PET-OMat-S (machine-learned potential) run on MgZn3Te4 [Amm2], +1.5% isotropic strain within the (001) plane finished: energy relative to the unstrained cell = 2.060 meV/atom, mean in-plane stress, positive in tension = 0.711 GPa
PBEsol run on In5Al2GaS8 [C2] finished: formation energy = -0.6 eV/atom
PBE run on InBN2 [I-42d] (remark: doubtful) finished: hole mass (harmonic mean over directions) = 0.910 m_e
PBEsol run on LaYSc2O6 [Cm], under uniaxial strain of +1.5% in the [100] direction finished: energy relative to the unstrained cell = 1.017 meV/atom, uniaxial stress, positive in tension = 1.854 GPa
revPBE run on CsCl-type nickel monoaluminide, +0.75% isotropic strain within the (001) plane finished: density of states within about 0.2 eV of the Fermi level = 0.439 states/eV per atom, mean Fermi velocity = 7.093 10⁵ m/s, energy relative to the unstrained cell = 0.476 meV/atom, mean in-plane stress, positive in tension = 1.003 GPa
mBJ run on ScLuO3 [C2/m] finished: hole mass (harmonic mean over directions) = 1.944 m_e
r2SCAN run on KMgScN2 [P-4m2] finished: electron effective mass = 0.42 m_e
MACE-MPA-0 (machine-learned potential) run on Hg3S2Te [I4/mmm] finished: volume = 25 Å³/atom
LDA run on cubic potassium tantalate, under uniaxial strain of +3% in the [110] direction finished: volume = 13 Å³/atom [observed: unstrained KTaO3 (Pm-3m): volume = 12.69 Å³/atom (298 K, diffraction)]
WC run on Sc4InN5 [R-3m], biaxially strained by +2% in the (0001) plane, cell otherwise fixed finished: hole mass (harmonic mean over directions) = 0.582 m_e
PBE run on Sr2Hg4TlIn [R-3m] finished: density of states within about 0.2 eV of the Fermi level = 0.482 states/eV per atom
PET-OMat-S (machine-learned potential) run on TiPtNi2Si8 [Cmmm] finished: formation energy = -0.3 eV/atom
PET-OMat-S (machine-learned potential) run on IrNiGeSi [Pm] finished: bulk modulus = 165 GPa
LDA run on PbIn2S2Te2 [R3m] finished: volume = 26 Å³/atom
PBEsol run on Cr3ZrCN3 [P3m1], fixed Cr3RuCN3 cell finished: mean distance to the nearest neighbour = 1.994 Å, mean distance from the Zr site to its 6 nearest neighbours = 2.248 Å
r2SCAN run on B8 iron(II) oxide [P6_3/mmc], under uniaxial strain of +4.5% in the [11-20] direction finished: density of states within about 0.2 eV of the Fermi level = 0.676 states/eV per atom, mean Fermi velocity = 2.128 10⁵ m/s, largest spin moment on one atom = 3.517 μB [observed: FeO (Fm-3m): ordered moment = 4.03 μB (for Fe, for the composition Fe₀.₉₉O, at 8 K, by neutron diffraction, on a powder)]
PBE run on niobium iron antimonide [F-43m] finished: shear modulus (Hill average) = 79.51 GPa, Young's modulus (Hill average) = 205.6 GPa, elastic constant C11 = 310.3 GPa, elastic constant C12 = 92.82 GPa, elastic constant C44 = 64.35 GPa
PBEsol run on Sc3Al2N5 [R-3m], -3% isotropic strain within the (0001) plane finished: strain normal to the (0001) plane = 1.185 %
MACE-MPA-0 (machine-learned potential) run on HfVO4 [Pmn2_1] finished: lowest optical phonon at the zone centre (negative if imaginary) = 41.11 cm⁻¹
r2SCAN run on Pb2GeSiO8 [Cmm2] (remark: doubtful: the gap is so narrow that the bands may be inverted) finished: hole mass (harmonic mean over directions) = 1.804 m_e
PBE run on MoNi4 [I4/m], +1.5% isotropic strain within the (001) plane finished: density of states within about 0.2 eV of the Fermi level = 1.045 states/eV per atom, energy relative to the unstrained cell = 3.460 meV/atom, mean in-plane stress, positive in tension = 3.339 GPa
MACE-MPA-0 (machine-learned potential) run on MoCu2Al [P4/mmm] finished: bulk modulus = 179 GPa
PBE run on WNb2 [P-3m1], +0.5% isotropic strain within the (0001) plane finished: strain normal to the (0001) plane = -0.795 %
PET-OMat-S (machine-learned potential) run on Al5GaN6 [P31m] (remark: without LO-TO splitting) finished: highest zone-center phonon = 710 cm-1
PBEsol run on Sr2HfZrO6 [I4/m] finished: volume = 14 Å³/atom
PBE+D3(BJ) run on Ti4S4SeTe3 [Pm] finished: density of states within about 0.4 eV of the Fermi level = 0.576 states/eV per atom
PBE+D3(BJ) run on Bi3GaBr3 [Pm-3m] finished: density of states within about 0.2 eV of the Fermi level = 0.448 states/eV per atom
MACE-MPA-0 (machine-learned potential) run on magnesium silicon nitride [R3m] finished: formation energy = -0.9 eV/atom
MACE-MPA-0 (machine-learned potential) run on Fe2Co2Pt [R3m] finished: elastic constant C44 = 52.02 GPa, Poisson's ratio (Hill average) = 0.335, longitudinal speed of sound in a polycrystal = 4.984 km/s, transverse speed of sound in a polycrystal = 2.482 km/s, elastic Debye temperature = 355.1 K
LDA run on Pb2CdSeTe2 [P3m1], at 3 GPa finished: volume = 27 Å³/atom
PBEsol run on LiCaGaAs2 [P3m1] finished: volume = 21 Å³/atom
PBEsol run on SnW2SiO8 [Imm2] finished: volume = 11 Å³/atom